Computed values

YScTaNbO8 (P2); MACE-MPA-0 (machine-learned potential); bulk modulus B_0 136 GPa
ordered RuCl0.5Br2.5 (Amm2); PBE+D3(BJ); near-Fermi-level density of states (DOS, window half-width ≈ 0.4 eV) 0.601 states/eV per atom
In4P2AsSb (Pm); LDA; mean atomic volume 28 Å³/atom
covellite CuS (P63/mmc), P substituting for S (5-fold site), 1 in 18; MACE-MPA-0 (machine-learned potential); substitutional energy 0.9 eV
ordered AlSb0.25As0.75 (P-43m); PET-OMat-S+D3(BJ) (machine-learned potential); isotropic shear modulus μ (Hill approximation) 34.99 GPa; VRH Young's modulus 89.47 GPa; highest Γ-point phonon frequency of the simulation cell 385.9 cm^-1; energy of mixing ΔE_mix (reference states: AlSb and AlAs, both in space group F-43m) 24.82 meV/atom
GaAl3As2SbP (Pm); PBE+D3(BJ); calculated largest gap near E_F 0.652 eV; calculated energy separation between the highest filled and lowest empty states 0.652 eV
GaTaTe4 (P2/m), freestanding sheet, number of layers: 1; LDA; near-Fermi-level density of states (DOS, window half-width ≈ 0.2 eV) 0.398 states/eV per atom
In3Ga3S2Se4 (Cm), freestanding sheet, 2L; PBE+D3(BJ); average nearest-neighbor distance 2.509 Å; vertical distance between the top and bottom atoms 13.27 Å; mean interlayer distance 8.092 Å
ordered Ga0.5Al0.5N (100) surface (P-4m2), film 14.1 angstroms in thickness; PBE0@PBE; calculated band gap E_g 4.1 eV
tetragonal BaFe2As2 (100) surface (I4/mmm), film 11.7 angstroms in thickness; PBE (remark: doubtful); work function φ 3.7 eV; vs measured: BaFe2As2 (122-type iron arsenide, I4/mmm): work function 1.8 eV ((001) face, photoemission spectroscopy)
NbSi2 (P3212), neutral O interstitial (O(i)), 27-atom supercell, Nb-rich conditions; PBE (remark: doubtful: it includes the strain energy of another functional's geometry); E_f 0.1 eV
ordered Sn0.5Si0.5O2 (P21), P at the O position (P(O)) (site 1 of 4), 1 of 16 replaced; RPBE; calculated largest gap near E_F 1.348 eV; calculated energy separation between the highest filled and lowest empty states 1.348 eV
chalcopyrite AgInS2 (110) surface (I-42d), film 8.4 angstroms in thickness; HSE06@PBE; calculated direct band gap 2.252 eV; vs measured: bulk AgInS2 (chalcopyrite, I-42d): band gap 1.9 eV (298 K, low-temperature form)
Hf2ZrS6 (C2/m); GLLB-SC; harmonic mean of the directional hole effective masses 0.728 m_0
MgO (Fm-3m), Cu substituting for Mg, 1 in 16; PBEsol; net spin magnetic moment per cell 0.998 μB; largest single-site spin moment (m_max) 0.602 μB
PbSbS2Br (C2/m), Cl substituting for S (4-fold site), 1 in 12; PBE; substitutional energy -0.4 eV
AgAu, (101) film, about 10 Å thick ({111} on the underlying cubic axes), with Cu for the outermost Ag; PBE; near-Fermi-level density of states (DOS, window half-width ≈ 0.2 eV) 0.305 states/eV per atom
Sn2GeSi (R3m); PBE; cell length a 4.313 Å; c-axis lattice parameter 21.65 Å
NiCuAl (110) surface (F-43m), film 9.9 angstroms in thickness; LDA (remark: doubtful: it includes the strain energy of another functional's geometry); surface energy γ 1.6 J m-2
ordered HfSe1.5S0.5 (Cm), freestanding sheet, 2L; PBEsol; CBM depth below vacuum 5.3 eV
GeSi3 (P3m1), neutral Ge vacancy, under -1.5% of biaxial strain in the (0001) plane, 36-atom cell, Si-rich; PBE; E_f 3.1 eV
ordered Sn0.75Ge0.25O2 (Pmmm), neutral H interstitial (H(i)), simulation box of 24 atoms; r²SCAN; maximum host-atom displacement 0.260 Å
PtPdGeSi (Pmn21); LAK; near-Fermi-level density of states (DOS, window half-width ≈ 0.4 eV) 0.250 states/eV per atom
Ge2ScBi3Se4Te4 (Pmm2); MACE-MPA-0 (machine-learned potential); highest Γ-point phonon frequency of the simulation cell 191.0 cm^-1